First-principles data

We ran r²SCAN+rVV10 on MoTiW2Se8 [Pmm2] (+2% biaxial strain in the (010) plane) and found that its density of states within about 0.4 eV of the Fermi energy is 0.252 states/eV per atom. We ran r²SCAN on Cd4S3Se [P3m1] and found that its calculated lowest direct bandgap is 1.225 eV. We ran GGA-PBE on Ti3HfO8 [C222] (remark: doubtful) and found that its hole effective mass (harmonic mean over directions) is 2.421 m_0. When rock salt gallium mononitride is calculated with SevenNet-0+D3(BJ) (machine-learned potential) (remark: without LO-TO splitting), the top zone-centre optical mode is 170 1/cm. In the lab, GaN (F-43m) shows a highest zone-centre phonon of 552 cm⁻¹. When Na2O (sodium monoxide) [Fm-3m] is calculated with GGA-PBE, the mass per unit volume is 2.356 g/cc, the average nearest-neighbor distance is 2.421 Å, the a-axis length is 5.591 Å and the smallest separation between any sodium atom and another atom is 2.421 Å. In the lab, it shows a density of 2.395 g/cm³ and a = 5.55 Å (295 K). We ran GGA-PBEsol on Zn4SSeTe2 [Pm] (remark: doubtful: it includes the strain energy of another functional's geometry) and found that its formation enthalpy is -0.51 eV per atom. We ran PET-OMat-S (machine-learned potential) on InN (indium mononitride) [F-43m] and found that its formation enthalpy is 0.04 eV per atom. Measurements on InN (wurtzite, P63mc) find a formation enthalpy of -21 kJ/mol (298 K). When TaCs3O8 [I-42m] (+1.5% biaxial strain in the (110) plane) is calculated with PET-OMat-S (machine-learned potential), the cell volume per atom is 20.3 Å^3/atom. When Sn6Fe6Sc [P6/mmm] is calculated with r²SCAN, the magnetic moment per atom is 1.09 μB per atom. We ran GGA-PBEsol on a 2D sheet of GeBi2S4 and found that its average in-plane Young's modulus Y_2D is 85.73 N/m. When In6GeS [P-6m2] (at 2 GPa) is calculated with rSCAN, the density of states within about 0.2 eV of the Fermi energy is 0.389 states/eV per atom. When PdK2C2 [P-3m1] is calculated with vdW-DF-cx, the calculated electronic band gap is 1.52 eV. Measurements on it find an optical gap of 2.55 eV (at the absorption edge's inflection point, at an unstated temperature, by diffuse reflectance, on a powder). We ran PET-OMAD-S (machine-learned potential) on AlInAsSb [R3m] (-2.4% biaxial strain in the (0001) plane) and found that its lowest q = 0 optical phonon frequency ν_opt (minus sign if imaginary) is 41.19 1/cm. When Ga2InP3 [Cmc2_1] (+1% uniaxial strain along [100]) is calculated with HSE06@PBE, the calculated electronic band gap is 1.80 eV. We ran PET-OMat-S (machine-learned potential) on AlInN2 [P3m1] (+3% uniaxial strain along [0001], other dimensions held) and found that its energy relative to the unstrained structure is 10.65 meV per atom and its uniaxial stress (tension positive) is 8.502 GPa. When Al2GaN3 [P3m1] (P3m1 order with 33% unlike pairs) is calculated with PBEsol+D3 (remark: doubtful: it includes the strain energy of another functional's geometry), the E − E(P3m1 order, 17% unlike pairs) is 0.254 meV per atom.